Computed values

Within DFT-HSE06, Ba3ZnO4 in R-3c is found to have an electronic contribution to the dielectric constant of 3.74, a frequency of the lowest Γ-point optical mode of 54 1/cm and a highest zone-centre vibrational frequency including the LO shift of 595 1/cm.
Within DFT-HSE06, 3C-SiC in F-43m is found to have a net magnetization of 0.00 μ_B/atom.
Within DFT-r2SCAN, Nd2Ga2Ge in Cmcm is found to have a heat of formation of -0.87 eV/atom.
BaGe2O5 in Cmce was studied in DFT-r2SCAN, where its electron density-of-states effective mass equals 0.33 m_e, its hole DOS mass equals 4.55 m_e, its minimum interband spacing to the next-higher band over near-edge electron states equals 0.54 eV, its minimum directional electron effective mass equals 0.28 m_e, its effective electron mass m_n* in the direction of largest mass equals 0.47 m_e and its abs(E_c↑ − E_c↓) equals 0.00 eV.
Within DFT-r2SCAN, Rb2CrO3 in C2/c (remark: the magnetic order is undecided) is found to have a net magnetization of 0.33 μ_B/atom.
FeSi-type ruthenium monosilicide in P213 was studied in DFT-r2SCAN, where its heat of formation equals -0.65 eV/atom. Experimentally, RuSi (phase not stated) has a formation enthalpy of -84.098 kJ/mol.
La2CuGa in Pmmn was studied in DFT-r2SCAN, where its compression modulus equals 43 GPa.
Mg2ZnN2 in I4/mmm (temperature: 300) was studied in Boltzmann equation in PET-MAD, on a structure that the potential relaxed and DFT didn't, where its average lattice thermal conductivity at room temperature from the Boltzmann transport equation with a machine-learned potential equals 40.62 W/(m·K), its κ_L along the highest-κ_L direction (BTE, MLIP, 300 K) equals 46.06 W/(m·K), its smallest principal value of the MLIP-based BTE lattice thermal conductivity tensor at room temperature equals 37.90 W/(m·K), its MLIP-based Boltzmann-transport lattice thermal conductivity anisotropy (highest/lowest direction) at room temperature equals 1.22, its average lattice thermal conductivity without isotope scattering at room temperature from the Boltzmann transport equation with a machine-learned interatomic potential equals 46.81 W/(m·K) and its average fractional linewidth Γ/ω at room temperature from the phonon BTE with an ML potential equals 0.78 %.
Th3Bi2As in C2/m was studied in r²SCAN+rVV10, where its volumetric mass density equals 10.49 g/cm³, its energy above the lowest-energy combination of other phases equals 15 meV/atom, its atomisation energy per atom equals 5.57 eV/atom and its density of states at the Fermi level equals 0.45 per eV per atom.
Within r²SCAN+rVV10, Cu2AsS4 in I-42m (remark: the magnetic order is undecided) is found to have a largest atomic magnetic moment of 0.12 Bohr magnetons, a saturation magnetic polarisation J_s of 0.05 T, an absolute spin polarisation at the Fermi level of 23 % and an energy by which FM order is favored over the best competing order of 2 meV per magnetic atom.
Within DFT-HSE06, Tl2CoF5 in P4/mmm is found to have a Δn at 193 nm (HSE06 bands) of 0.145 and a HSE06 refractive index at 193 nm of 2.22.
Within r²SCAN+rVV10, Ba4AsSBr2 in P2/m is found to have a volumetric mass density of 4.75 g/cm³, an energy above the lowest-energy combination of other phases of 0 meV/atom, an atomisation energy per atom of 4.29 eV/atom and a density of states at the Fermi level of 0.30 per eV per atom.
Within full matrix elements in PBEsol, on HSE06's bands, AlSb in F-43m is found to have a full-matrix-element electron mobility of 360 cm2/V·s.
Within r²SCAN+U, MnVO4 in Cmcm is found to have a volumetric mass density of 3.99 g/cm³ and an energy above the lowest-energy combination of other phases of 29 meV/atom.
Within r²SCAN+D4, IrPt in R-3m is found to have a net magnetization of 0.00 μ_B/atom.
Cu2CdSiTe2S2 in C2 was studied in DFT-HSE06, where its net magnetization equals 0.00 μ_B/atom.
Within strained cells' stresses (r²SCAN), AgMg2AlSe4 in I-42m is found to have a P-wave modulus M as provided to AMSET of 77 GPa.
Within r²SCAN, at 300 K with vibrations, BaCuN in C2/c is found to have an equilibrium volume at room temperature (r2SCAN + phonons) of 20.92 Å3/atom. When BaCuN (C2/c) is measured, the volume is 20.67 Å³/atom (diffraction).
BaGa2As2 in P21/c was studied in r²SCAN+rVV10, where its heat of formation equals -0.81 eV/atom.
Within DFT-r2SCAN, AgSe2 in Pnnm is found to have a G-modulus of 16 GPa and an elastic modulus (E) of 45 GPa.
Sc4C3 in I-43d (temperature: 300) was studied in DFT-HSE06, where its BTE-calculated κ_latt in the direction of easiest heat flow at room temperature (DFT-HSE06) equals 11.76 W/(m·K), its four-phonon scattering fraction for heat-carrying phonons at room temperature (BTE, HSE06) equals 11.4 %, its mean free path above which phonons carry half of the heat at room temperature (Boltzmann transport, HSE06) equals 23.3 nm, its a-axis lattice thermal conductivity at room temperature (BTE, HSE06) equals 11.76 W/(m·K), its lattice contribution to the thermal conductivity along b at room temperature (Boltzmann transport, HSE06 hybrid functional) equals 11.76 W/(m·K) and its HSE06 κ_ph(300 K) along the crystallographic c axis from the Peierls–Boltzmann equation equals 11.76 W/(m·K).
Within DFT-r2SCAN, alpha-ditantalum carbide in P-3m1 is found to have a smallest principal value of the phonon-limited resistivity tensor at room temperature of 11.96 micro-ohm cm.
C49 zirconium disilicide was studied in DFT-r2SCAN, where its r2SCAN resistivity of a square wire of width 8 nm at room temperature, including any spin-orbit correction equals 32.0 micro-ohm cm, its Drude relaxation time at room temperature (r2SCAN, with any spin-orbit correction) equals 20.5 fs, its r2SCAN Ziman electron-phonon resistivity at 77 K, SOC-corrected where applicable equals 1.39 micro-ohm cm, its plasma energy ħω_p calculated with r2SCAN, including any SOC shift equals 3.74 eV, its relative temperature coefficient of the electron-phonon resistivity, d(ln ρ)/dT, at room temperature equals 0.411 % per K and its maximum-to-minimum directional resistivity ratio from r2SCAN with any spin-orbit coupling correction equals 2.79.
Within DFT-r2SCAN, ordered Ba0.5Ca0.5Te2 in P4/nbm is found to have a volume of 35.4 Å3/atom.